Computed values

DFT (LDA) run on rhombohedral SnBiSbTe4 (No. 160) finished: volume = 32 Å³ per atom
GFN1-xTB (tight binding) run on cubic boron nitride (No. 216), (001) biaxial strain, ε = -2% finished: volume = 6 Å³ per atom [measured: unstrained BN (F-43m): volume = 5.91 Å³/atom (diffraction)]
PET-OMat-S (machine-learned potential) run on monoclinic Si2GeN4 (No. 11), -1% strain applied along the [100] axis finished: volume = 11 Å³ per atom
PET-MAD-S 1.6+D3(BJ) (machine-learned potential) run on YScN2 (C2/m), +1% biaxial strain in the (001) plane finished: volume = 13 Å³ per atom
rVV10 run on cubic perovskite strontium hafnium oxide, at 4.5 GPa finished: volume = 14 Å³ per atom
DFT-PBE run on ReMoO5 (Cc), -1% biaxial strain in the (100) plane finished: volume = 12 Å³ per atom
DFT-PBE run on tetragonal Cs2AgAsCl6 (No. 123) finished: volume = 30 Å³ per atom
DFT (LDA) run on Ga2AlN3 (P3m1), -2.4% uniaxial strain along [11-20] finished: volume = 11 Å³ per atom
rVV10 run on Sn5Cd3O8 (Cm), +2.4% biaxial strain in the (001) plane finished: volume = 18 Å³ per atom
DFT-PBE run on rhombohedral CSi9 (No. 160) finished: volume = 18 Å³ per atom
GFN1-xTB (tight binding) run on zinc-blende aluminium arsenide (No. 216) finished: volume = 22 Å³ per atom [measured: volume = 22.67 Å³/atom (diffraction)]
r²SCAN+rVV10 run on tetragonal CaSe2 (No. 139), +1% strain applied along the [001] axis finished: volume = 27 Å³ per atom
PBEsol+D3 run on hexagonal InGa2As3 (No. 186) finished: volume = 25 Å³ per atom
r²SCAN+rVV10 run on fcc copper finished: volume = 11 Å³ per atom [measured: volume = 11.58 Å³/atom (diffraction)]
RPBE run on KMo2AgC2 (P-6m2), -0.75% uniaxial strain along [0001] finished: volume = 16 Å³ per atom
DFT-r2SCAN run on hexagonal Co4InBi (No. 187) finished: volume = 15 Å³ per atom